Calculated properties

| Crystal | Symmetry | System | Functional | Remark | Result | measured |
|---|---|---|---|---|---|---|
| Cu2ScSe3TeY | Pm | - | HSE06 | - | calculated energy band gap 1.33 eV | - |
| (010)-oriented Au2Ba2Pt surface | Cmcm | - | r2SCAN | - | specific surface energy 0.28 J m⁻² | - |
| AgBiO2 | R-3m | - | r2SCAN+rVV10 | - | formation enthalpy -0.79 eV atom⁻¹ | - |
| AlHf2W3 | P-43m | - | r2SCAN | - | average volume per atom 18.0 A^3/atom | - |
| Hf2Sb | P4/nmm | - | PBEsol | - | mass density 12.43 g/cc; E_hull (compound itself excluded from the hull) 39 meV per atom; N(EF) 0.61 per eV per atom | - |
| (100)-oriented B2Co2La surface | I4/mmm | slab: large | r2SCAN | - | ΔE_H2O* (r2SCAN) -1.00 eV; ΔE_NH3* (r2SCAN) -0.93 eV; r2SCAN adsorption energy difference (H2O minus NH3) -0.080 eV | - |
| LaY3Se4 | P63/mmc | - | r2SCAN+rVV10 | - | formation enthalpy -2.10 eV atom⁻¹ | - |
| (10-10)-oriented Co20Se42Ta surface | P-3 | no spin | r2SCAN+rVV10 | - | specific surface energy 1.00 J m⁻² | - |
| Cs24Sn7As2Te23 | P1 | (210) surface | r2SCAN | may be polar | specific surface energy 0.21 J m⁻² | - |
| ordered Ga0.8Al0.2N | P-4m2 | start: r²SCAN | GW (G₀W₀@r2SCAN) | - | calculated energy band gap 3.64 eV | Ga0.8Al0.2N (alloy, wurtzite, P63mc): band gap = 3.88 eV (film, 295 K, optical transmission) |
| PrNbO4 | C2/c | - | HSE06 | 4f levels left out | calculated energy band gap 5.35 eV | - |
| (10-2)-oriented NiPt3Si4 surface | P2_1/m | no spin | r2SCAN | - | specific surface energy 1.52 J m⁻² | - |
| Ga2IrNi | Fm-3m | - | r2SCAN | - | mass density 12.35 g/cc; E_hull (compound itself excluded from the hull) 76 meV per atom; cohesive energy (E_coh) 4.73 eV atom⁻¹; N(EF) 0.55 per eV per atom | - |
| CsTh2Zr3N6 | P-3m1 | - | r2SCAN+rVV10 | - | average volume per atom 15.4 A^3/atom | - |
| ordered Ge0.25Si0.75 | I-42d | - | r2SCAN+rVV10 | - | magnetic moment per atom 0.00 μ_B/atom | - |
| (01-12)-oriented Ag15Cd4O20 surface | R3 | - | r2SCAN | - | specific surface energy 0.94 J m⁻² | - |
| (130)-oriented Ba2NbSi2 surface | Ibam | - | r2SCAN+rVV10 | - | work function 1.79 eV | - |
| ZrZn2Al | P4/mmm | - | PBEsol | - | average volume per atom 16.2 A^3/atom | - |
| (100)-oriented Cu11La12Sb16 surface | P-4 | - | r2SCAN | - | specific surface energy 0.93 J m⁻² | - |
| Ca4CdO5 | C2/m | - | r2SCAN | - | mass density 4.31 g/cc; E_hull (compound itself excluded from the hull) 1 meV per atom; cohesive energy (E_coh) 5.20 eV atom⁻¹ | - |
| Ag14O37Sb12 | R3 | - | r2SCAN | - | formation enthalpy -1.07 eV atom⁻¹ | - |
| Ge3Ir3K2 | Cmcm | - | r2SCAN | - | magnetic moment per atom 0.00 μ_B/atom | - |
| InP2Y | P3m1 | - | r2SCAN+rVV10 | - | mass density 4.47 g/cc; E_hull (compound itself excluded from the hull) 234 meV per atom; cohesive energy (E_coh) 4.41 eV atom⁻¹ | - |
| (120)-oriented Al2CuGaGe6Li2N12 surface | Pc | - | r2SCAN | may be polar | specific surface energy 1.91 J m⁻² | - |
| Eu2Hf2O7 | Fd-3m | - | the Hubbard-I limit (on PBEsol, with multiplets scaled to measurement) | - | f-ion valence in the Hubbard-I approximation 3; VB → f electron transfer energy in the Hubbard-I limit 3.1 eV | - |
| As6GeIn16MnSe36 | P1 | - | r2SCAN+rVV10 | - | mass density 5.41 g/cc; E_hull (compound itself excluded from the hull) 44 meV per atom; cohesive energy (E_coh) 3.25 eV atom⁻¹ | - |
| Bi2Pt2O7 | Fd-3m | (100) surface | r2SCAN | - | specific surface energy 1.14 J m⁻² | - |
| CaN4 | Cmmm | - | r2SCAN | - | weighted surface energy of the Wulff shape 0.26 J m⁻²; dominant facet family's share of the equilibrium crystal shape (ECS) area 41 %; Wulff shape flatness 1.22; crystal elongation from the Wulff construction 1.27; energy of formation for a particle 5 nanometres in size -0.290 eV atom⁻¹ | - |
| double perovskite Ba2NiMoO6 | Fm-3m | - | r2SCAN+U | - | mass density 6.64 g/cc; E_hull (compound itself excluded from the hull) -23 meV per atom | - |
| (0001)-oriented KS16Sc12 surface | R-3m | - | r2SCAN+rVV10 | - | specific surface energy 0.20 J m⁻² | - |
| (10-10)-oriented O9Si2Sr3Zr surface | P-3m1 | - | r2SCAN | - | specific surface energy 0.51 J m⁻² | - |
| AsHO3 | P1 | - | r2SCAN+D4 | - | formation enthalpy -1.18 eV atom⁻¹ | - |